DFT results

Crystal	Space group	System	Method	Remark	Formation enthalpy [eV/atom]	measured
SnPtSe3S	-	free-standing 2D crystal	WC	doubtful: it includes the strain energy of another functional's geometry	-0.4	-
CsHF2	I4/mcm	-	SevenNet-0 (machine-learned potential)	-	-2.3	formation enthalpy -923.9 kJ/mol (298.15 K, evaluated thermochemical table)
erlichmanite (osmium(IV) sulfide)	-	-	LDA	doubtful: it includes the strain energy of another functional's geometry	-0.7	formation enthalpy -35 kcal/mol (298 K)
Bi2Sb2SeTe5	Cm	sheet, 1 layer	SevenNet-l3i5+D3(BJ) (machine-learned potential)	-	-0.1	-
WMo	Pmmm	-	PET-MAD-S 1.6 (machine-learned potential)	-	0.0	-
InAl	Pm	-	PBEsol	-	0.1	-
ScInN2	I4_1/amd, No. 141	-	LDA	-	-1.2	-
Na3AgSb4Se7S	Cm, No. 8	-	PET-OMat-S (machine-learned potential)	-	-0.5	-
Sn2CGe	P6_3mc, No. 186	-	PBEsol	-	0.7	-
Li4ZrPbO6	C2	-	PBE	-	-2.1	-
In4AlP4As	Cm	-	LDA	doubtful: it includes the strain energy of another functional's geometry	-0.3	-
Ni2Al5	P63/mmc	-	LDA	doubtful: it includes the strain energy of another functional's geometry	-0.4	-
HfZrGe2O8	P422, No. 89	-	revTPSS	doubtful: it includes the strain energy of another functional's geometry	-2.6	-
TiCuAl4	Amm2, No. 38	-	AM05	doubtful: it includes the strain energy of another functional's geometry	-0.3	-
Ta3WO8	C2/m	-	r2SCAN	-	-2.6	-
PtNiSi2	Pmc2_1, No. 26	-	PBEsol	-	-0.7	-
ullmannite-type PdSbS	P213	-	PET-OMAD-S (machine-learned potential)	-	-0.5	-
InAlO3	Cc, No. 9	-	PBEsol	doubtful: it includes the strain energy of another functional's geometry	-2.1	-
PtSeTe	P3m1, No. 156	free-standing 2D crystal, layer number N = 1	PET-OMAD-S (machine-learned potential)	doubtful: it includes the strain energy of another functional's geometry	-0.3	-
Cs3BiSbBr9	P3m1, No. 156	-	PBE	-	-1.3	-
rock-salt TiN	Fm-3m	-	PBEsol	-	-1.9	formation enthalpy -80 kcal/mol (298 K)
BaSrHf2O6	I-42m	-	PBE	-	-3.4	-
InAlPSb	P3m1	-	PBE	-	-0.1	-
AuIn	Pm	-	LDA	-	-0.1	AuIn (phase not stated): formation enthalpy -10.8 kcal/mol, or -0.234 eV/atom (298.15 K)